DFT (LDA) run on B2 CoHf, at 12 GPa (remark: not the ground state; doubtful) finished: N(E) within ~0.2 eV of EF = 1.012 states/eV per atom, maximum site-projected spin moment = 0.000 μB
PET-OMAD-S (machine-learned potential) run on zirconia (ZrO2) (P42/nmc) finished: bulk modulus B0 = 183 GPa [measured: ZrO2 (P21/c): bulk modulus = 159 GPa (powder, 298 K, synchrotron X-ray diffraction under hydrostatic pressure)]
PET-OMAD-S (machine-learned potential) run on platinum diselenide (PtSe2), atomically thin sheet, in-plane uniaxial ε = +0.5%, ⊥ shortest lattice translation finished: softest optical mode frequency at q = 0 (negative if unstable) = 177.4 cm-1
GFN1-xTB (tight binding) run on wurtzite InN (P63mc), +2.4% biaxial strain in the (0001) plane finished: energy relative to the unstrained structure = 8.064 meV atom⁻¹, half-trace of the in-plane stress tensor (compression negative) = 3.014 GPa
PET-MAD-S 1.6+D3(BJ) (machine-learned potential) run on mercury thiogallate (HgGa2S4) (Fmm2) finished: V/N = 22.1 Å^3/atom [measured: HgGa2S4 (I-4): volume = 22.21 Å³/atom (diffraction)]
SevenNet-l3i5 (machine-learned potential) run on Li2Ce (Fd-3m) finished: isotropic shear modulus μ (Hill approximation) = 5.94 GPa, Hill Young's modulus EH = 16.14 GPa, elastic stiffness coefficient c11 = 27.50 GPa, elastic stiffness coefficient c12 = 14.92 GPa, elastic stiffness coefficient c44 = 5.72 GPa
PET-OMat-S (machine-learned potential) run on Al2GaInN6Sc2 (P1) finished: V/N = 10.5 Å^3/atom
DFT-PBEsol run on CuAu-ordered GaAlN2 (P-4m2) finished: electron band mass = 0.25 m0
DFT-PBE run on CTiZr (R3m) finished: heat of formation = -0.65 eV per atom
MS2 run on Hf7NbSi8 (Pmmm) finished: N(E) within ~0.4 eV of EF = 0.486 states/eV per atom
rev-vdW-DF2 run on FeMgO3 (R-3) (remark: doubtful: it includes the strain energy of another functional's geometry) finished: heat of formation = -2.03 eV per atom
PBE+D3(BJ) run on gallium (Ga) (Fmmm) finished: N(E) within ~0.4 eV of EF = 0.348 states/eV per atom, highest zone-center phonon frequency of the computed cell = 182.8 cm-1